Q: What does rev-vdW-DF2 give for Sc substituting for Zr in YZr2N3 [P-3m1] (1 in 8)?
A: The density of states within about 0.4 eV of the Fermi level is 0.267 states/eV per atom.

Q: What does SCAN give for $\mathrm{Zn_{Ni}}$ in C15 ScNi$_2$ (Zn doping level: 25%)?
A: The density of states within about 0.4 eV of the Fermi level is 0.624 states/eV per atom.

Q: What does HSE give for neutral $\mathrm{Hf_{Te}}$ (next to 3 Hf) in HfPtTe$_4$ (hafnium platinum telluride) [No. 164] (24 atoms per supercell)?
A: The density of states within about 0.4 eV of the Fermi level is 0.356 states/eV per atom.

Task: estimate the TM result for the Zr-Ni-Al compound Zr$_2$NiAl$_8$ [No. 123].
Answer: density of states within about 0.4 eV of the Fermi level 0.380 states/eV per atom

Task: estimate the optB86b-vdW result for $\mathrm{Ga_{Hg}}$ in In$_4$HgSeTe$_2$ [No. 10] (on 1 of 4 sublattice sites).
Answer: density of states within about 0.4 eV of the Fermi level 0.374 states/eV per atom

Q: What does rev-vdW-DF2 give for Ta5Ga3 [I4/mcm]?
A: The density of states within about 0.4 eV of the Fermi level is 0.598 states/eV per atom.

Q: What does GGA-PBEsol give for Nb$_3$VMo$_2$Si$_2$ (niobium vanadium molybdenum silicide) [No. 25]?
A: The density of states within about 0.4 eV of the Fermi level is 0.707 states/eV per atom, the shear modulus (Hill average) is 118.3 GPa, the Young's modulus (Hill average) is 301.4 GPa, the highest zone-centre vibration of the computed cell is 335.6 cm⁻¹, the energy of mixing from V2MoSi and Nb2MoSi in the P42/mmc structure is 15.45 meV/atom and the Poisson's ratio (Hill average) is 0.273.

Q: What does r2SCAN+rVV10 give for WMo$_2$VSe$_8$ (tungsten molybdenum vanadium selenide) [No. 25]?
A: The density of states within about 0.4 eV of the Fermi level is 0.345 states/eV per atom.

Q: What does HSE give for Y6Ge2As3Se [P-1]?
A: The density of states within about 0.4 eV of the Fermi level is 0.267 states/eV per atom.

Q: What does SCAN give for neutral $\mathrm{Ag_{Au}}$ (site 4 of 5) in Pd-Au-Ag compound PdAu$_{12}$Ag$_3$ [No. 123] (32 atoms per supercell)?
A: The density of states within about 0.4 eV of the Fermi level is 0.302 states/eV per atom.

Q: What does r²SCAN give for Fe4Co6AlGa [C2/m]?
A: The density of states within about 0.4 eV of the Fermi level is 0.284 states/eV per atom, the spin polarisation near the Fermi level is 17.74 %, the largest spin moment on one atom is 2.975 μB and the energy of mixing from Fe2Co3Al and Fe2Co3Ga in the Cmmm structure is -0.043 meV/atom.

Task: estimate the WC result for CaV$_2$O$_4$ (calcium vanadium oxide) [No. 63].
Answer: density of states within about 0.4 eV of the Fermi level 0.569 states/eV per atom, spin polarisation near the Fermi level 83.22 % and largest spin moment on one atom 1.750 μB
When CaV2O4 (monoclinic distorted CaFe2O4-type, P21/c) is measured, the ordered moment is 1.01 μB (single crystal, for V, 6 K, single-crystal neutron diffraction).

Q: What does r²SCAN give for neutral $\mathrm{S_{P}}$ in Sc$_4$Sb$_2$PS [No. 10] (32 atoms per supercell)?
A: The density of states within about 0.4 eV of the Fermi level is 0.370 states/eV per atom.

Q: What does r2SCAN+SOC give for $\mathrm{Hf_{Y}}$ in Y$_2$Pd$_6$P$_3$ (yttrium palladium phosphide) [No. 157] (on 1 of 6 sublattice sites)?
A: The density of states within about 0.4 eV of the Fermi level is 0.431 states/eV per atom.

Q: What does r2SCAN+D4 give for $\mathrm{P_{Se}}$ in Cu$_3$AsSe$_4$ [No. 215] (P doping level: 12.5%)?
A: The density of states within about 0.4 eV of the Fermi level is 0.436 states/eV per atom.

Q: What does GGA-PBEsol give for La$_7$Pt$_2$Te$_2$ (lanthanum platinum telluride) [No. 44]?
A: The density of states within about 0.4 eV of the Fermi level is 1.106 states/eV per atom.

Q: What does r2SCAN+SOC give for the Ta-Nb compound Ta$_3$Nb$_8$ [No. 12]?
A: The density of states within about 0.4 eV of the Fermi level is 1.353 states/eV per atom.

Q: What does mBEEF give for a neutral V vacancy (next to 1 Cr, 4 Mn and 9 V) in V4CrMn [P4/mmm] (24-atom cell)?
A: The density of states within about 0.4 eV of the Fermi level is 1.033 states/eV per atom.

Task: estimate the r²SCAN result for neutral $\mathrm{V_{Sb}}$ (8-fold site) in LaAgSb$_2$ (lanthanum silver antimonide) [No. 129] (32 atoms per supercell) (remark: doubtful).
Answer: density of states within about 0.4 eV of the Fermi level 0.276 states/eV per atom

Q: What does TM give for TiCrC [P-62m]?
A: The density of states within about 0.4 eV of the Fermi level is 0.529 states/eV per atom, the spin polarisation near the Fermi level is -47.79 % and the largest spin moment on one atom is 1.216 μB.

Q: What does HSE03 give for the Hf-In-Ga compound Hf$_9$In$_2$Ga$_{25}$ [No. 44] (middle pair)?
A: The density of states within about 0.4 eV of the Fermi level is 0.232 states/eV per atom.

Q: What does MS0 give for neutral $\mathrm{H_{i}}$ in Ba$_2$YbBiO$_6$ (barium ytterbium bismuth oxide) [No. 148] (30 atoms per supercell)?
A: The density of states within about 0.4 eV of the Fermi level is 0.155 states/eV per atom.

Q: What does GGA-PBEsol give for the Ru-Co compound RuCo$_3$ [No. 187]?
A: The density of states within about 0.4 eV of the Fermi level is 1.138 states/eV per atom, the spin polarisation near the Fermi level is -13.48 % and the largest spin moment on one atom is 1.658 μB.

Q: What does HSE give for TaNb$_2$C$_3$ (tantalum niobium carbide) [No. 129]?
A: The density of states within about 0.4 eV of the Fermi level is 0.268 states/eV per atom.